{"formula": "NaTa2S4", "sg": "P-3m1", "xc": "r2SCAN+rVV10", "magnetic moment per atom [Bohr magnetons per atom]": 0.00}
{"formula": "Re2B", "sg": "P63/mmc", "xc": "r2SCAN", "magnetic moment per atom [Bohr magnetons per atom]": 0.00}
{"formula": "PbLa2ReO6", "sg": "P-1", "xc": "r2SCAN", "magnetic moment per atom [Bohr magnetons per atom]": 0.00}
{"formula": "TiFeCoSi", "sg": "F-43m", "xc": "PBE", "magnetic moment per atom [Bohr magnetons per atom]": 0.25, "expt.": "saturation moment per atom = 0.3108 μB (magnetometry)"}
{"formula": "CaCu2S2", "sg": "P-3m1", "xc": "r2SCAN+rVV10", "magnetic moment per atom [Bohr magnetons per atom]": 0.00}
{"formula": "neodymium orthoantimonate", "sg": "P21/c", "xc": "r2SCAN", "remark": "4f moments left out", "magnetic moment per atom [Bohr magnetons per atom]": 0.00}
{"formula": "K4CrS3", "sg": "Cc", "xc": "r2SCAN", "magnetic moment per atom [Bohr magnetons per atom]": 0.00}
{"formula": "Ho5Tl3", "sg": "P63/mcm", "xc": "PBE", "remark": "4f moments left out", "magnetic moment per atom [Bohr magnetons per atom]": 0.00}
{"formula": "ZnBeCr4S8", "sg": "F-43m", "xc": "r2SCAN", "magnetic moment per atom [Bohr magnetons per atom]": 0.00}
{"formula": "KMnO2", "sg": "Pnma", "xc": "r2SCAN+U+rVV10", "magnetic moment per atom [Bohr magnetons per atom]": 0.00}
{"formula": "LiMg2Pt", "sg": "Fm-3m", "xc": "PBE", "magnetic moment per atom [Bohr magnetons per atom]": 0.00}
{"formula": "hexagonal manganese monoarsenide", "xc": "PBE", "magnetic moment per atom [Bohr magnetons per atom]": 1.43, "expt.": "saturation moment per atom = 1.8 μB (polycrystal, 2 K, SQUID magnetometry)"}